Mn2RuSn (I-4m2) by r²SCAN -> density 8.87 g/cm³, energy above competing phases -47 meV/atom, cohesive energy 4.20 eV/atom, states at Fermi level 0.34 per eV per atom
LiCuP2S6 (P42/m) by HSE -> theoretical least direct gap 2.81 eV
CuHgAlTe3 (C222), (001) surface by r2SCAN+rVV10 -> surface energy 0.3 J/m2
monoclinic ThB2O5 (C2/c) by r2SCAN0 -> theoretical least direct gap 8.08 eV, theoretical band gap with spin-orbit coupling 7.89 eV, density 5.50 g/cm³, energy above competing phases 14 meV/atom; vs experiment: ThB2O5 (monoclinic, C2/m): density = 5.53 g/cm³
TbMg2 (P63/mmc), interstitial H by r²SCAN (remark: 4f moments left out) -> binding energy of one added H atom 0.59 eV, volume that one added H atom takes up 1.8 Å³, change of the cell's net moment with one H atom added 0.00 μB
orthorhombic Cu2HgSiTe4 (Pnma) by r2SCAN+rVV10 -> density 6.50 g/cm³, energy above competing phases 32 meV/atom, cohesive energy 3.08 eV/atom; vs experiment: Cu2HgSiTe4 (stannite, I-42m): density = 6.551 g/cm³ (300 K, X-ray)
monoclinic Mg6AgGa3 (P21/m), (31-1) facet by r²SCAN -> work function 3.8 eV
orthorhombic CsAgHfTe3 (Cmcm), start: HSE06 by GW (G0W0@HSE06) -> theoretical band gap 0.6 eV
Ca3LaFe8As8 (P4/mmm), (001) surface by r²SCAN -> work function 1.8 eV
MnP-type PtSi by revTPSS -> density 12.52 g/cm³, states at Fermi level 0.23 per eV per atom; vs experiment: density = 12.394 g/cm³ (MnP type, X-ray density)
Si6Se (Cmcm) by HSE -> theoretical least direct gap 0.63 eV, theoretical band gap with spin-orbit coupling 0.62 eV
triclinic Sr12BiV7O32 (P1), element: O by r²SCAN -> energy of a vacancy of O in a face 0.58 eV
triclinic ordered Ga1.125Al0.875O3 (P1) by HSE -> theoretical band gap 5.3 eV
tetragonal CsMgBi (P4/nmm) by HSE -> theoretical band gap 1.0 eV
β-cristobalite-type GeO2 (I-42d) by HSE -> theoretical least direct gap 6.00 eV, density 3.50 g/cm³, energy above competing phases 10 meV/atom; vs experiment: GeO2 (phase not stated): density = 4.25 g/cm³; GeO2 (rutile, P42/mnm): band gap = 4.68 eV (10 K, optical absorption)
orthorhombic MoOsB2 (Pmc21) by r²SCAN -> volume 10 Å³/atom
hexagonal Ta2InC (P63/mmc) by r²SCAN -> density 13.07 g/cm³, energy above competing phases 59 meV/atom, cohesive energy 6.95 eV/atom, states at Fermi level 0.40 per eV per atom
rhombohedral Hf3Hg2C2 (R-3m) by r²SCAN -> formation energy -0.7 eV/atom
tetragonal Li5Bi4S9 (I4/mmm), (001) facet by r2SCAN+rVV10 -> surface energy 0.3 J/m2
orthorhombic BaZr6Pb (Cmcm) by GGA-PBEsol -> shear modulus 23 GPa, Young's modulus 61 GPa
orthorhombic ScSbS3 (Pnma), (001) facet by r²SCAN -> ionization energy 6.0 eV
TiTc (Pm-3m), (210) surface by r²SCAN -> surface energy 2.8 J/m2
monoclinic CuGeO3 (P2/m) by r2SCAN+U+rVV10 -> net magnetic moment 0.0 μB/atom
Ca7Pt3 (P63mc) by LDA -> net magnetic moment 0.0 μB/atom